Na2Cu3Ge4O12 (P-1): calculated and measured properties

Volume: measured: 12.12 Å³/atom (298 K, diffraction) | calculated: r2SCAN 12.24 Å³/atom; r2SCAN+U 12.17 Å³/atom